Compound; Symmetry; System; Functional; Volume [A^3/atom]; observed
tetragonal Ti2WRh3; P4/mmm; -; DFT (r2SCAN); 14.6; -
hcp Cu; -; -; DFT (r2SCAN); 11.5; Cu (Fm-3m): volume = 11.83 Å³/atom (diffraction)
tetragonal ordered In0.5Sc0.5N; I-42d; -; revTPSS; 15.2; -
rhombohedral AgPbP; R3m; -; SOGGA; 28.2; -
monoclinic Zn2Sn2Sb3P; C2; -; hybrid DFT (HSE06); 29.2; -
tetragonal BaSrCu4O4; I-4m2; -; DFT (PBEsol); 15.3; -
tetragonal IrRhPt10; I4/mmm; at 4.5 GPa; r2SCAN+SOC; 14.8; -
rhombohedral Zr2InAs; R3m; -; DFT (r2SCAN); 22.5; -
tetragonal Zr4TiIn; P4/mmm; -; DFT (r2SCAN); 22.0; -
B1 CdO; -; -; PET-OMAD-S (machine-learned potential); 13.0; volume = 12.94 Å³/atom (diffraction)
zinc-blende BeSe; F-43m; +3% biaxial strain in the (001) plane; DFT (PBEsol); 17.5; -
Zr2SSeTe2; P3m1; -1% uniaxial strain along [11-20]; HSE06+D3(BJ); 25.2; -
orthorhombic Ti5Pd; Cmmm; +3% uniaxial strain along [100]; hybrid DFT (HSE06); 16.5; -
AlPOSe3; P1; -; DFT (PBEsol); 23.4; -
Ag2SnSe2Te; Cmc21; -; r2SCANh; 29.7; -
hexagonal NiGaO3; P63/mmc; -0.5% biaxial strain in the (11-20) plane; hybrid DFT (HSE06); 10.0; -